Simulation summary

At the optB88-vdW level, KH2N (P21/m) shows a volume of 13.1 Å³ per atom. When KH2N (P21/m) is measured, the volume is 13.86 Å³/atom (diffraction).

According to r2SCAN, TaMo5Ir2 (No. 115) has a formation energy of -0.18 eV per atom.

At the RS-DDH level, GeSi5N8 (No. 216) (-0.8% [111] uniaxial strain) shows a calculated smallest direct gap of 5.125 eV.

At the SCAN+rVV10 level, Zr2VMo2 (No. 166) shows a formation energy of 0.09 eV per atom.

At the HSE06 level, Hf2N2Se (No. 194) (under biaxial strain of +1.5% in the (0001) plane, other dimensions fixed) shows a calculated band gap of 1.47 eV.

At the PET-OMat-S (machine-learned potential) level, Hg5SeTe4 (No. 44) (remark: without LO-TO splitting) shows a highest zone-center phonon of 146 cm⁻¹.

According to r2SCAN, B-Ta2O5 (-0.5% equibiaxial strain in (001)) has a lowest optical phonon at the zone centre (negative if imaginary) of 84.90 cm⁻¹, a mean electronic relative permittivity of 5.128 and a long-wavelength refractive index (mean over directions) of 2.264. When unstrained Ta2O5 (phase not stated) is measured, the electronic permittivity is 4.84 (from refractive index squared) and the refractive index is 2.27 (at 488 nm).

According to rev-vdW-DF2, W3IrPt2 (No. 123) (remark: doubtful: the average over energy may be far from the value at the Fermi level itself, and can even change the other way) has a density of states within about 0.2 eV of the Fermi level of 0.701 states/eV per atom.

According to HLE16, Cs2TeS2 (Cmc21) has a mean electronic relative permittivity of 3.335 and a long-wavelength refractive index (mean over directions) of 1.826.

According to HSE06, CaGeF6 (No. 148) has a calculated smallest direct gap of 8.836 eV, a shear modulus (Hill average) of 15.28 GPa, a Young's modulus (Hill average) of 30.01 GPa, an elastic constant C11 of 29.12 GPa, an elastic constant C12 of -12.89 GPa and an elastic constant C13 of 7.42 GPa.

At the PBEsol level, RbLiMgSe2 (No. 119) shows a highest zone-centre vibration of the computed cell of 416.7 cm⁻¹.

According to PBEsol, CaYC4 (Cmmm) (+1% uniaxial strain along [001]) has a density of states within about 0.2 eV of the Fermi level of 0.151 states/eV per atom, an energy relative to the unstrained cell of 0.743 meV/atom and a uniaxial stress, positive in tension of 1.629 GPa.

According to HSE06, Nb4Mo3Ni (No. 47) has a bulk modulus of 223 GPa.

At the PBEsol level, Hg4SSeTe2 (No. 121) (uniaxial strain ∥ [110]: +2.4%, transverse dimensions constant) (remark: without LO-TO splitting) shows a highest zone-center phonon of 223 cm⁻¹.

At the PBEsol level, MgCdZn2S4 (R3m) (-1.2% uniaxial strain along [11-20]) shows a lowest optical phonon at the zone centre (negative if imaginary) of 40.58 cm⁻¹, a mean electronic relative permittivity of 5.643 and a long-wavelength refractive index (mean over directions) of 2.376.

According to r2SCAN, MgAg3 (No. 194) (lattice fixed to that of PdAg3) has a density of states within about 0.2 eV of the Fermi level of 0.245 states/eV per atom.

According to PET-MAD-S 1.6 (machine-learned potential), Cs2Li3I5 (C2/m) has a shear modulus (Hill average) of 6.30 GPa, a Young's modulus (Hill average) of 16.14 GPa, a Poisson's ratio (Hill average) of 0.280, a longitudinal speed of sound in a polycrystal of 2.291 km/s, a transverse speed of sound in a polycrystal of 1.266 km/s and an elastic Debye temperature of 123.9 K.

At the HSE06 level, AuAsS2 (No. 2) shows a calculated band gap of 1.20 eV.

According to LDA, VFe4AlSi2 (No. 166) (remark: doubtful: it includes the strain energy of another functional's geometry) has a formation energy of -0.71 eV per atom.

At the PBEsol level, MgCd2Zn3Te6 (No. 25) (remark: without LO-TO splitting) shows a highest zone-center phonon of 287 cm⁻¹.

At the PBEsol level, Sr4ZnIn (P4/mmm) (remark: without LO-TO splitting) shows a highest zone-center phonon of 116 cm⁻¹.

At the Stillinger-Weber (force field) level, Cd3HgZn2TeSe5 (No. 8) shows a volume of 27.0 Å³ per atom.

According to HSE03, TaTiNb4Si4 (P4/m) has a density of states within about 0.2 eV of the Fermi level of 0.435 states/eV per atom.

According to vdW-DF2, Ca2SeTe (P4/mmm) has a volume of 31.3 Å³ per atom.